formula	space group	case	functional	remark	result	measured
kagome iron germanide	-	-	DFT-HSE06	without LO-TO splitting	top optical phonon 305 cm-1	FeGe (cubic B20, P213): highest zone-centre phonon 290 cm⁻¹ (single crystal, far-infrared reflectivity)
Mn5Fe	P-62m	-	DFT-HSE06	without LO-TO splitting	top optical phonon 276 cm-1	-
Al2W2NbTi3	I4mm	-	SCAN	-	density of states within about 0.4 eV of the Fermi level 0.577 states/eV per atom	-
W7Cr2V3	Immm	-	DFT-r2SCAN	-	lattice constant a 4.341 Å; lattice constant b 6.138 Å; lattice constant c 13.00 Å; density 14.80 g/cm³; mean distance to the nearest neighbour 2.627 Å; shortest distance from Cr to its first shell of neighbours 2.636 Å	-
Mg2Si (magnesium silicide)	Fm-3m	-1% biaxial strain in the (111) plane	TM	-	energy relative to the unstrained cell 1.905 meV/atom; mean in-plane stress, positive in tension -1.482 GPa	-
Zn4Hg2S5Se	R3m	+2% biaxial strain in the (0001) plane	r2SCAN+D3(BJ)+SOC	-	theoretical band gap 0.93 eV	-
SrCa2NAs	P4/mmm	-	DFT-r2SCAN	-	lowest optical phonon at the zone centre (negative if imaginary) 27.35 cm⁻¹	-
BaMg3Se4	P63/mmc	-	DD-RSH-CAM	-	theoretical band gap 2.80 eV	-
AuLaSi	P63mc	-	DFT-HSE06	without LO-TO splitting	top optical phonon 283 cm-1	-
Ag4OBrI	I4mm	-	DFT-PBEsol	-	theoretical band gap 0.00 eV	-
BaIr2BAs	I4mm	-	DFT-HSE06	-	lowest optical phonon at the zone centre (negative if imaginary) 80.60 cm⁻¹	-
Ag2AuPd5	P2/m	-	optB86b-vdW+SOC	-	density of states within about 0.2 eV of the Fermi level 1.091 states/eV per atom	-
HgTe	F-43m	+2.4% biaxial strain in the (001) plane	CAM-B3LYP	doubtful: the run may have ended in a false, metastable or unconverged electronic or spin state	energy relative to the unstrained cell 15.87 meV/atom; mean in-plane stress, positive in tension 1.014 GPa	-
PdSrSb	P-6m2	-	rev-vdW-DF2	without LO-TO splitting	top optical phonon 188 cm-1	-
HfTiNi6	Cmmm	-	DFT-PBEsol	-	volume 11.9 Å³/atom	-
Zn4MoTi	P4/mmm	-	DFT-HSE06	-	energy of formation -0.03 eV/atom	-
SiTe2 (silicon ditelluride)	I-42d	-1.6% uniaxial strain along [001]	DFT-r2SCAN	-	mean transverse strain 0.772 %	-
Ga4P2AsSb	P3m1	-	optB88-vdW	-	bulk modulus 60 GPa	-
Pb2MgSe3	P-3m1	-1.2% biaxial strain in the (0001) plane	DFT (LDA)	-	energy relative to the unstrained cell 2.137 meV/atom; mean in-plane stress, positive in tension -1.163 GPa	-
BaCO3	R3m	-1% biaxial strain in the (0001) plane	MACE-MPA-0+D3(BJ) (machine-learned potential)	-	volume 15.5 Å³/atom	unstrained BaCO3 (Pnma): volume 15.22 Å³/atom (diffraction)
SnSi6C2Ge5	R3m	-	DFT-r2SCAN	-	energy of formation 0.26 eV/atom	-
Cu4NaP3	R-3m	-	r2SCAN+D3(BJ)-ATM	-	energy of formation -0.16 eV/atom	-
HfZrN2O	I4mm	-	DFT (LDA)	-	energy of formation -2.46 eV/atom	-
rutile germanium dioxide	P42/mnm	+1% uniaxial strain along [110]	DFT (LDA)	-	volume 9.2 Å³/atom	unstrained GeO2 (P42/mnm): volume 9.23 Å³/atom (diffraction)
Hg3K6O	C2/m	-	DFT-r2SCAN	-	volume 37.1 Å³/atom	-
Mg3N2 (magnesium nitride)	R-3c	+1% uniaxial strain along [0001], other dimensions held	DFT-r2SCAN	-	theoretical band gap 1.81 eV	unstrained Mg3N2 (Ia-3): band gap 2.8 eV
Ta3As	Pm-3n	-	DFT-HSE06	-	energy of formation -0.29 eV/atom	-
Ni2NbSi2	P4/mbm	-	SOGGA11	-	energy of formation -0.36 eV/atom	-
Sc2Pb	P63/mmc	on the lattice of Sc2Sn	DFT-PBEsol	without LO-TO splitting	top optical phonon 236 cm-1	-
Al2InZr	P4/mmm	-	DFT-PBEsol	-	resistivity times mean free path, ρλ (in the basal plane) 9.640 10⁻¹⁶ Ω m²; resistivity times mean free path, ρλ (along c) 9.673 10⁻¹⁶ Ω m²; Poisson's ratio (Hill average) 0.293; longitudinal speed of sound in a polycrystal 5.274 km/s; transverse speed of sound in a polycrystal 2.851 km/s; elastic Debye temperature 358.5 K	-
Ti6CN5	R32	-	DFT-HSE06	doubtful	energy of formation -1.29 eV/atom	-
SnPtSe	Pca21	-	CAM-B3LYP	-	theoretical smallest direct gap 3.052 eV	-